Q: What does r²SCAN give for TiTa2CrN4 (R3m)?
A: The calculated band gap is 0.00 eV.

Task: estimate the PET-OMat-S (machine-learned potential) result for CrMoPAs3 (Cm) (remark: without LO-TO splitting).
Answer: highest zone-center phonon frequency 365 cm⁻¹

Task: estimate the HSE result for PbSnZnTe3 (I4mm).
Answer: calculated band gap 0.00 eV

When unstrained YScO3 (perovskite, Pnma) is measured, the density is 4.931 g/cm³ (from unit-cell volume).
Q: What does r²SCAN give for perovskite yttrium scandate (-2% axial strain in the [001] direction)?
A: The lattice constant a is 5.750 Å, the lattice constant b is 7.987 Å, the lattice constant c is 5.321 Å, the density is 4.942 g/cm³, the mean distance to the nearest neighbour is 2.113 Å and the shortest distance from Sc to its first shell of neighbours is 2.073 Å.

Measurements on unstrained GeSb2Te4 (R-3m) find a = 4.25, c = 41 Å (selected-area electron diffraction). Measurements on unstrained GeSb2Te4 (stable, layered, R-3m) find a density of 6.467 g/cm³ (calculated from lattice parameters).
Q: What does r²SCAN give for GST124 (R-3m) (+1.5% (0001) biaxial strain)?
A: The lattice constant a is 4.359 Å, the lattice constant c is 38.58 Å, the density is 6.487 g/cm³, the mean distance to the nearest neighbour is 3.020 Å, the shortest distance from Sb to its first shell of neighbours is 3.049 Å and the longest distance from Sb to its first shell of neighbours is 3.161 Å.

Task: estimate the HISS+SOC result for Nb8Ni3Ru (C2/m) (remark: doubtful: it relaxed to a cell whose proportions differ from the given one's by over 8%).
Answer: calculated band gap 0.00 eV

Q: What does HSE give for Fr3CuAg2As2 (C2/m)?
A: The volume is 34.6 Å³ per atom.

Task: estimate the HSE result for ScInGaTiO6 (R3) (remark: doubtful).
Answer: calculated band gap 1.65 eV

Task: estimate the GGA-PBEsol result for Sn2LaPt (Cmcm).
Answer: density of states within about 0.2 eV of the Fermi level 0.406 states/eV per atom

Task: estimate the GGA-PBEsol result for Eu3HgSTe3 (R3m).
Answer: density of states within about 0.2 eV of the Fermi level 1.846 states/eV per atom, spin polarisation near the Fermi level 92.22 % and largest spin moment on one atom 6.797 μB

Q: What does HSE give for TlPtBiO6 (P312) (remark: doubtful)?
A: The calculated band gap is 0.70 eV.

Task: estimate the GFN1-xTB (tight binding) result for Bi3Se4 (R-3m) (-1% axial strain in the [0001] direction) (remark: doubtful: it relaxed to a cell whose proportions differ from the given one's by over 8%).
Answer: energy relative to the unstrained cell 0.179 meV/atom and uniaxial stress, positive in tension -0.258 GPa

Q: What does PET-OMat-S (machine-learned potential) give for Sr6AgPt (P-3)?
A: The volume is 45.1 Å³ per atom.

Task: estimate the MACE-MPA-0 (machine-learned potential) result for MgPb3Se2Te2 (Cmmm).
Answer: formation energy -0.59 eV per atom

Task: estimate the PET-OMat-S (machine-learned potential) result for VCo3 (Pm-3m) (+0.8% (001) biaxial strain).
Answer: energy relative to the unstrained cell 1.366 meV/atom and mean in-plane stress, positive in tension 2.472 GPa

Q: What does MACE-MPA-0 (machine-learned potential) give for MgVIr4Ga2 (P4/mmm) (remark: without LO-TO splitting)?
A: The highest zone-center phonon frequency is 335 cm⁻¹.

Q: What does TASK give for CsRb2Ag3As2 (R-3m) ((0001) biaxial strain, ε∥ = -4.5%, ε⊥ = 0)?
A: The calculated band gap is 1.88 eV.

Task: estimate the r²SCAN result for Zr2NbGe2 (P4/mbm).
Answer: density of states within about 0.2 eV of the Fermi level 0.444 states/eV per atom

Experiment gives unstrained CaCd2P2 (P-3m1) a band gap of 1.58 eV (powder, photoluminescence).
Task: estimate the PBE0@PBE result for CaCd2P2 (P-3m1) (-2% (0001) biaxial strain).
Answer: calculated band gap 2.34 eV

Task: estimate the SevenNet-0 (machine-learned potential) result for Ba3In2P4 (C2/c).
Answer: volume 31.1 Å³ per atom

Task: estimate the LDA result for HfZr3N4 (C2/m) (uniaxial [100] strain of +1.5%, laterally clamped).
Answer: density of states within about 0.2 eV of the Fermi level 0.320 states/eV per atom

Q: What does rVV10 give for UAu2Si2 (P4/nmm) (remark: not the ground state; doubtful: it includes the strain energy of another functional's geometry)?
A: The formation energy is -0.12 eV per atom.

Task: estimate the LAK result for barium titanium selenide (P3m1).
Answer: hole mass (harmonic mean over directions) 0.878 m_e

Q: What does r²SCAN give for AgZnTe2 (Aem2)?
A: The density of states within about 0.4 eV of the Fermi level is 0.554 states/eV per atom.